DFT results

At the DFT (PBEsol) level, Zr2TiMo9 (space group Immm) shows a mean atomic volume of 16.1 Å³ per atom.
According to PBEsol+D3(BJ), the zinc gallium aluminum sulfide ZnGaAlS4 (space group #82) (+2.4% biaxial strain parallel to (001), zero out-of-plane strain) has a conduction-band effective mass of 0.24 m₀.
According to r2SCAN meta-GGA, Ir2P5O12 (space group C2/m) (remark: doubtful: the average over energy may be far from the value at the Fermi level itself, and can even change the other way) has a density of states N(E) averaged over approximately EF ± 0.4 eV of 0.121 states/eV per atom.
At the HISS level, RuYPO (space group #129) ((001) biaxial strain, ε = +1%) shows a density of states N(E) averaged over approximately EF ± 0.2 eV of 0.229 states/eV per atom.
According to LAK, Ge9C (space group #82) (remark: doubtful: it includes the strain energy of another functional's geometry) has a ΔEf of 0.20 eV atom⁻¹.
According to r2SCAN meta-GGA, TaVCo intermetallic (space group #125) has a crystallographic density Dx of 11.55 g cm⁻³, a mean distance to the closest neighbouring atom of 2.451 Å, a unit-cell parameter a of 5.895 Å, a lattice parameter c of 9.623 Å and a ⟨dNN⟩ (V site, 15-fold coordination) of 2.841 Å.
At the HSE06 hybrid DFT level, In2WO6 (space group I-42m) shows a calculated Eg^dir of 3.929 eV.
According to r2SCAN meta-GGA, Co3CuAl4 intermetallic (space group #123) has a ΔEf of -0.46 eV atom⁻¹.
At the PET-OMAD-S+D3(BJ) (machine-learned potential) level, Rb2TeBr2Cl2I2 (space group C2/m) (-3% uniaxial strain along [010]) shows a mean atomic volume of 32.6 Å³ per atom.
According to vdW-DF2, TiFe2Al intermetallic (space group #123) ((100) biaxial strain, ε = -1.5%) (remark: without LO-TO splitting) has a highest phonon wavenumber at q = 0 (without LO–TO splitting) of 361 cm^-1.
According to DFT-LDA, 1T-HfS2 (space group #164) (-2% axial strain in the [0001] direction) has a calculated Eg^dir of 1.783 eV.
At the rMS-RPBEl level, YFeNi4 intermetallic (space group #216) shows a calculated bandgap of 0.00 eV.
At the rMS-RPBEl level, TiTa2Mo intermetallic (space group #216) shows a ΔEf of 0.00 eV atom⁻¹.
According to DFT (PBEsol), Pb2Si5C5Sn2 (space group #160) (lattice fixed to that of Ge2Si5C5Sn2) has a density of states N(E) averaged over approximately EF ± 0.4 eV of 0.280 states/eV per atom.
According to HSE06 hybrid DFT, MgNi2Al intermetallic (space group #194) has a lowest zone-center optical phonon frequency (negative if imaginary) of 100.5 cm^-1.
At the HSE12s level, SrZnTi2N4 (space group P4mm) shows a calculated bandgap of 1.18 eV.
According to MACE-MPA-0 (machine-learned potential), Y3Pd2Al7 intermetallic (space group #166) (+2% axial strain in the [0001] direction) has an E_strain of 3.145 meV/atom and an axial stress under uniaxial loading (tensile positive) of 2.613 GPa.
According to GW (G0W0@r²SCAN), RbSrRhF6 (space group F-43m) has a calculated Eg^dir of 6.207 eV.
In experiments on unstrained NaMnO2 (C2/m), the ordered moment is 2.92 μB (for Mn, neutron powder diffraction). At the AM05 level, the sodium manganese oxide NaMnO2 (space group #13) (+1.5% axial strain in the [001] direction) shows a maximum spin magnetic moment on a single atom of 3.465 Bohr magnetons.
In the lab, unstrained ZrH (P42/mmc) shows a volume of 13.01 Å³/atom (diffraction). According to DFT-LDA, gamma-ZrH (space group P42/mmc) (-0.8% biaxial strain in the (001) plane) has a mean atomic volume of 12.3 Å³ per atom.
At the PET-OMat-S (machine-learned potential) level, CaLiBi intermetallic (space group #129) shows a lowest zone-center optical phonon frequency (negative if imaginary) of 55.72 cm^-1.
According to EV93, the tantalum tungsten boride TaW2B4 (space group #71) (under +3.38% shear between [100] and [010]) (remark: doubtful: the differences between the cells may be largely numerical noise or rounding) has a reflectance R at λ = 589 nm of 67.95 %, an index of refraction at 589 nm of 2.756, a 589 nm extinction coefficient of 4.505, an index of refraction at 193 nm of 2.207 and a 193 nm extinction coefficient of 2.249.
According to optB88-vdW, Ge4Sn2STe5 (space group #156) has a calculated Eg^dir of 0.437 eV.
According to HSE06 hybrid DFT, RbSeO2F (space group #11) has a crystallographic density Dx of 3.352 g cm⁻³, a mean distance to the closest neighbouring atom of 1.951 Å, a unit-cell parameter a of 4.659 Å, a unit-cell edge length b of 6.330 Å, a lattice parameter c of 7.599 Å and a cell angle beta (conventional cell) of 107.7 degrees.
According to r²SCAN+rVV10, the indium zinc oxide In2Zn2O5 (space group #164) has a conduction-band effective mass of 0.22 m₀.
According to HSE06 hybrid DFT, the zirconium vanadium tungsten nitride ZrV2WN2 (space group #119) has a density of states N(E) averaged over approximately EF ± 0.4 eV of 0.358 states/eV per atom.
According to r²SCAN+D3(BJ), ScSiSe3 (space group P-31m) has a ΔEf of -1.23 eV atom⁻¹.
At the r²SCAN-L level, Al5InPSb5 (space group #156) shows a ΔEf of -0.28 eV atom⁻¹.
At the LDA+SOC level, L12 TiCo3 (space group Pm-3m) (-3% biaxial strain in the (110) plane) shows a calculated bandgap of 0.00 eV.
According to DFT (PBEsol), NiCu3Al3 intermetallic (space group #160) has a density of states N(E) averaged over approximately EF ± 0.2 eV of 0.334 states/eV per atom.
According to MACE-MPA-0 (machine-learned potential), TiAl2 intermetallic (space group #181) has a ΔEf of -0.24 eV atom⁻¹.
At the HSEsol level, Ca2TiSnO6 (space group Fm-3m) (on the lattice of Pb2TiSnO6) shows a calculated Eg^dir of 4.604 eV.